First-principles data

| Formula | Symmetry | Case | experimental value | Theory | Remark | Result |
|---|---|---|---|---|---|---|
| MnFeSi8 | Cmmm, orthorhombic | - | - | PET-OMat-S (machine-learned potential) | - | ΔH_f -0.12 eV per atom |
| Pt2PdSi | Fmmm, orthorhombic | - | - | r2SCAN+SOC | - | ΔH_f -0.50 eV per atom |
| LaIr2In2 | I4/mmm, tetragonal | - | - | DFT-PBEsol | - | average DOS within approximately ±0.2 eV of the Fermi level 0.544 states/eV per atom; elastic constant C11 126.8 GPa; elastic constant C12 108.5 GPa; elastic constant C13 100.3 GPa; elastic constant C33 170.6 GPa; elastic constant C44 -1.29 GPa |
| InTe | R3m | - | InTe (tetragonal TlSe-type, I4/mcm): band gap = 0.4 eV (77 K, scanning tunnelling spectroscopy) | r2SCANh | - | calculated band gap E_g 1.11 eV |
| Ba2HfO4 | Pbam, orthorhombic | - | - | WC | doubtful: it includes the strain energy of another functional's geometry | ΔH_f -3.10 eV per atom |
| CdO | Pm-3n, cubic | - | CdO (Fm-3m): smallest direct gap = 2.3 eV (approximate) | r2SCAN+rVV10 | - | calculated smallest direct gap 0.479 eV |
| ordered Al0.25Ga0.75S | C2, monoclinic | - | - | EV93 | - | conduction-band effective mass 0.37 m_e |
| ordered Ga0.6Al0.4N | R3m, rhombohedral | - | Ga0.6Al0.4N (alloy, wurtzite, P63mc): band gap = 4.22 eV (film, 295 K, optical transmission) | HLE16 | - | calculated band gap E_g 3.26 eV |
| ZrNb2MoS8 | P3m1, trigonal | - | - | r2SCAN+D3(BJ) | - | ΔH_f -1.28 eV per atom |
| ordered SnS1.5Te0.5 | Pm, monoclinic | - | - | HSE06+D3(BJ) | - | ΔH_f -0.46 eV per atom |
| LaIn2BiTe4 | P2/m, monoclinic | +2.4% biaxial strain in the (001) plane | - | DFT-PBEsol | without LO-TO splitting | maximum zone-center phonon frequency (no LO-TO splitting) 129 cm⁻¹ |
| Pd2AuSbSn | P3m1, trigonal | - | - | DFT-PBEsol | - | average DOS within approximately ±0.2 eV of the Fermi level 0.394 states/eV per atom; elastic constant C11 156.3 GPa; elastic constant C12 122.5 GPa; elastic constant C13 96.48 GPa; elastic constant C33 188.1 GPa; elastic constant C44 2.60 GPa |
| WFe3Si2 | P4/mmm, tetragonal | +0.75% uniaxial strain along [100] | - | SevenNet-0 (machine-learned potential) | without LO-TO splitting | maximum zone-center phonon frequency (no LO-TO splitting) 366 cm⁻¹ |
| ordered Zn0.25Cd0.75Sb2 | P1, triclinic | - | - | DFT-HSE06 | - | mass density 5.469 g/cc; average nearest-neighbour interatomic distance 2.760 Å; cell length a 6.135 Å; b-axis lattice constant 6.152 Å; lattice parameter c 11.08 Å; mean nearest-neighbour (NN) distance of zinc for a coordination number of 4 2.707 Å |
| Pb2Si3 | C2/m, monoclinic | - | - | DFT-r2SCAN | without LO-TO splitting | maximum zone-center phonon frequency (no LO-TO splitting) 470 cm⁻¹ |
| Hf3SeS | Cmcm, orthorhombic | - | - | DFT-PBEsol | - | volume per atom 19.4 Å^3/atom |
| NaCuC2 | P4/mmm, tetragonal | - | - | DFT-r2SCAN | without LO-TO splitting | maximum zone-center phonon frequency (no LO-TO splitting) 2001 cm⁻¹ |
| Sn2Si3Ge5 | R3m | - | - | DFT (LDA) | - | volume per atom 23.1 Å^3/atom |
| WRh | P4/mmm | - | - | DFT-PBEsol | - | ⟨ρλ⟩ (orientational average) 7.628 10⁻¹⁶ Ω m²; (ρλ)_ab 7.280 10⁻¹⁶ Ω m²; ρλ along the c-axis 8.435 10⁻¹⁶ Ω m²; Poisson's ratio (Voigt–Reuss–Hill average) 0.274; longitudinal sound velocity v_l (polycrystalline) 5.781 km s⁻¹; polycrystalline transverse sound velocity 3.225 km s⁻¹ |
| AgGeP | R3m, rhombohedral | - | - | PET-OMat-S+D3(BJ) (machine-learned potential) | - | elastic constant C44 3.82 GPa; Poisson's ratio (Voigt–Reuss–Hill average) 0.348 |
| Ta2CN | P3m1, trigonal | -1% biaxial strain in the (0001) plane | - | optPBE-vdW | - | calculated band gap E_g 0.00 eV |
| CdCN2 | R-3m, rhombohedral | +4.5% shear strain between [0001] and [11-20] | - | DFT-PBEsol | - | lowest q = 0 optical phonon frequency ν_opt (minus sign if imaginary) 182.1 cm⁻¹ |
| AgAl4 | R-3m, rhombohedral | -2% uniaxial strain along [11-20] | - | HSEsol | - | volume per atom 16.0 Å^3/atom |
| zinc-blende BP | F-43m | +2% uniaxial strain along [110] | unstrained BP (cubic, F-43m): density = 2.97 g/cm³ | DFT-r2SCAN | - | mass density 2.936 g/cc; average nearest-neighbour interatomic distance 1.963 Å; min. P–1NN distance 1.963 Å; longest P–neighbour distance in the first coordination sphere 1.982 Å; average strain perpendicular to the loading direction -0.213 % |